First-principles data

- AgInSn2 (P4/mmm), +2.25% shear strain between [100] and [001]: HISS theoretical band gap 0.00 eV
- K2H2SSe (Pm, monoclinic): hybrid DFT (HSE06) theoretical band gap 4.09 eV
- Ge2BiGaTe5 (Cm, monoclinic), in the Ge2BiSbTe5 lattice: DFT-LDA theoretical band gap 0.25 eV
- GdTaO4 (P2/c), -2% biaxial strain in the (001) plane: TASK theoretical band gap 5.10 eV
- ordered MgGe2TeS0.5Se1.5 (Cm, monoclinic): hybrid DFT (HSE06) theoretical band gap 0.64 eV
- AgCuIn2Se2S2 (P1, triclinic): hybrid DFT (HSE06) theoretical band gap 1.09 eV
- In6PSb5 (C222, orthorhombic), applied [100]–[010] shear of +6.75%: DFT (r2SCAN) theoretical band gap 0.00 eV
- NaBiSe2 (R3m, rhombohedral): M06-SX theoretical band gap 1.67 eV
- BaRaSe2 (Pmmm, orthorhombic), m/n superlattice, m = 3, n = 3: hybrid DFT (HSE06) theoretical band gap 2.93 eV
- Zn2PbSeS3 (Cm): PBE0 theoretical band gap 2.17 eV
- Cr2Se3 (chromium(III) selenide) (R-3c, rhombohedral): hybrid DFT (HSE06) theoretical band gap 0.46 eV
- Ca2VAsO7 (Cm, monoclinic): DFT (PBEsol) theoretical band gap 3.60 eV
- Se (selenium) (Cmcm, orthorhombic): DD-r2SCANH theoretical band gap 1.40 eV [experiment: Se (gray, helical chains, P3121): band gap 1.84 eV]
- Zr3Se4Te2 (P-3m1, trigonal): HSE06+D3(BJ) theoretical band gap 0.00 eV
- Ca3Hg2Ga (P4/mmm), on the lattice of Ca3Ag2Ga: hybrid DFT (HSE06) theoretical band gap 0.00 eV
- Pb3CdSe2Te2 (R-3m, rhombohedral): hybrid DFT (HSE06) theoretical band gap 1.01 eV
- ZrS2 (zirconium disulfide) (P63mc, hexagonal), -3% equibiaxial strain in (0001): HSE06+D3 theoretical band gap 1.54 eV [experiment: unstrained ZrS2 (phase not stated): band gap 1.68 eV (indirect)]
- PbCd3S4 (Cm): DFT-LDA theoretical band gap 1.16 eV
- CdHgZnTe3 (Pmm2, orthorhombic): DFT (r2SCAN) theoretical band gap 0.63 eV
- stibnite (Sb2S3) (Pnma): evGW@r2SCAN theoretical band gap 1.80 eV [experiment: band gap 1.7 eV (orthorhombic stibnite, single crystal, optical absorption)]
- BiSbS3 (Pmn21): HSE06+D3(BJ) theoretical band gap 1.77 eV
- W2Co (I4/mcm, tetragonal): hybrid DFT (HSE06) theoretical band gap 0.00 eV
- WGe (P4/nmm, tetragonal): hybrid DFT (HSE06) theoretical band gap 0.00 eV
- Ba3Eu3Ca2Mg4 (I4/mmm): rVV10+U (remark: not the ground state) theoretical band gap 0.00 eV
- InGa6As7 (R3m, rhombohedral), in the InGa6P7 lattice: DFT (r2SCAN) theoretical band gap 1.14 eV
- CuZn2GaTe4 (I-42m, tetragonal), +0.8% equibiaxial strain in (100): MVS theoretical band gap 1.85 eV
- CdZr (P4/nmm): hybrid DFT (HSE06) theoretical band gap 0.00 eV
- ScSeCl (F-43m): DD-r2SCANH theoretical band gap 2.49 eV
- Si2CSn (Fmm2, orthorhombic): SG4 theoretical band gap 0.00 eV
- Ag3Co3SeS5 (Cm, monoclinic): hybrid DFT (HSE06) theoretical band gap 1.13 eV
- Nb2Pd (C2/m, monoclinic): optB88-vdW theoretical band gap 0.00 eV
- Ba2Y2O5 (C2/m, monoclinic), -1.5% uniaxial deformation along [100]: r2SCAN+D3(BJ)-ATM theoretical band gap 3.28 eV